First-principles data

HSE06@PBE gives ordered Mg0.25Cd0.75Se in #38 (+3% uniaxial strain along [100], other dimensions held) a calculated minimum direct band gap of 1.563 eV.
rev-vdW-DF2 gives ordered Sn0.5Ge0.5O in #36 (at 1 GPa) a calculated minimum direct band gap of 2.069 eV.
PBEsol+D3(BJ) gives ordered Cd0.5Hg0.5BrI in #115 a calculated minimum direct band gap of 1.187 eV.
GGA-PBEsol gives BeSSe2Zn2 in #156 a calculated minimum direct band gap of 1.885 eV.
GGA-PBE predicts that ordered In0.5GaAl0.5O3 in #8 (+1.5% biaxial strain in the (010) plane) has a calculated minimum direct band gap of 1.880 eV.
GGA-PBE gives Br3Cs2I3Se in #160 a calculated minimum direct band gap of 1.343 eV.
GW (G0W0@PBE) gives rocksalt potassium bromide in #225 a calculated minimum direct band gap of 7.153 eV. Experimentally, KBr (Fm-3m) has a band gap of 7.4 eV.
GW (G0W0@PBE) gives cubic lanthanum aluminate (+2.4% biaxial strain in the (111) plane, other dimensions held) a calculated minimum direct band gap of 4.771 eV. In experiments on unstrained LaAlO3 (perovskite, R-3c), the band gap is 5.6 eV.
optB88-vdW predicts that CaSn2ZnO4 (calcium tin zinc oxide) in #99 (at 2 GPa) has a calculated minimum direct band gap of 1.843 eV.
PBE0 predicts that YLuO3 (yttrium lutetium oxide) in #161 has a calculated minimum direct band gap of 6.795 eV.
PBE0@PBE predicts that CsRbSnCl6 (cesium rubidium tin chloride) in #216 has a calculated minimum direct band gap of 4.674 eV.
GW (G0W0@PBE) gives zinc-blende GaN in F-43m (-1.2% biaxial strain in the (110) plane) a calculated minimum direct band gap of 2.981 eV. Experimentally, unstrained GaN (cubic, F-43m) has a band gap of 3.3 eV.
GGA-PBE predicts that calcium chloride in #136 has a calculated minimum direct band gap of 5.344 eV. In the lab, CaCl2 (Pnnm) shows a band gap of 10.5 eV (single crystal, XPS and quantum yield).
PBE+D2 predicts that BN2Sc in #189 (on the lattice of AlBN2) has a calculated minimum direct band gap of 0.652 eV.
PBEsol+D3(BJ) predicts that AlB3N4 in Pmm2 (at 1 GPa) has a calculated minimum direct band gap of 2.703 eV.
PBE+D3 gives α-gallium phosphate in #152 (+1.2% biaxial strain in the (0001) plane) a calculated minimum direct band gap of 4.961 eV. Experimentally, unstrained GaPO4 (P3121) has a band gap of 7.1 eV.
HSE06 hybrid DFT predicts that Al2AsSb in P-4m2 (-1% uniaxial strain along [100]) has a calculated minimum direct band gap of 1.355 eV.
r2SCAN meta-GGA predicts that ordered Cd0.5Zn0.5S in #115 has a calculated minimum direct band gap of 1.891 eV.
HSE06 hybrid DFT predicts that ordered Hf0.75Zr0.25S1.25Se0.75 in #6 (+4.5% uniaxial strain along [100]) has a calculated minimum direct band gap of 1.221 eV.
DFT-LDA predicts that CuPS2 in Pnma has a calculated minimum direct band gap of 0.297 eV.
HSE06@PBE gives GeO6Si2 in #21 a calculated minimum direct band gap of 6.452 eV.
GGA-PBE predicts that C in Fd-3m (+5.4% shear strain between [110] and [001]) has a calculated minimum direct band gap of 4.712 eV. When unstrained C (diamond, Fd-3m) is measured, the smallest direct gap is 7.3 eV (Γ25'v to Γ15c).
GGA-PBE predicts that ordered Ga0.375Al0.625As in #156 (+2.4% biaxial strain in the (11-20) plane) has a calculated minimum direct band gap of 0.427 eV.
GW (G0W0@PBE) predicts that YScGaN3 in P3m1 (-1.2% biaxial strain in the (0001) plane) has a calculated minimum direct band gap of 2.479 eV.